Simulation summary

Crystal	Symmetry	Case	Method	Result	measured
Cs2BaSrI6	P21/c	gap: HSE06	the Bethe-Salpeter equation (on r2SCAN's bands)	BSE binding energy of the lowest singlet exciton 0.982 eV; energy of the first bright exciton relative to the lowest singlet exciton 56 meV; energy spacing from the lowest singlet exciton (S1) to the first nondark one 0.000 meV; total oscillator strength of the first bright excitonic transition 0.13 per nm³; oscillator strength of the first bright exciton along its strongest polarization direction 0.4 per nm³; E(S1) − E(T1) 126.6 meV	-
K3LaI3Br3	R3	-	r2SCAN+rVV10	net magnetization 0.00 μ_B/atom	-
ZnCoVO4	Imma	-	r2SCAN+U	maximum on-site magnetic moment 2.58 Bohr magnetons; μ0M 0.00 T; E(lowest non-FM order) − E(FM) -2 meV per magnetic atom	-
NbFeSb	F-43m	-	r2SCAN	net magnetization 0.00 μ_B/atom	-
Ba2BC2N2(CN)	Imm2	-	r2SCAN	net magnetization 0.00 μ_B/atom	-
Ag2YTe2I	R3m	-	r2SCAN	volume per atom 33.0 Å3/atom	-
WMnB2	Pmc21	-	PBE	heat of formation -0.41 eV/atom	-
UMoO5	P2221	-	r2SCAN+rVV10	maximum on-site magnetic moment 0.92 Bohr magnetons; μ0M 0.00 T; E(lowest non-FM order) − E(FM) -30 meV per magnetic atom	-
BeIF	C2221	-	HSE06+D3	calculated bandgap 5.74 eV	-
BaMnPF	P4/nmm	-	r2SCAN+rVV10	volume per atom 20.3 Å3/atom	volume = 20.75 Å³/atom (293 K, diffraction)
Ir2MnAl	I4/mmm	-	r2SCAN with spin-orbit coupling in second variation	orbital magnetic moment of the most magnetic atom (r2SCAN) 0.065 Bohr magnetons	-
TlCuF6	R-3	-	r2SCAN+rVV10	mass per unit volume 6.36 g/cm³; ΔE vs. competing phases 28 meV atom⁻¹; E_coh per atom 3.33 eV/atom	-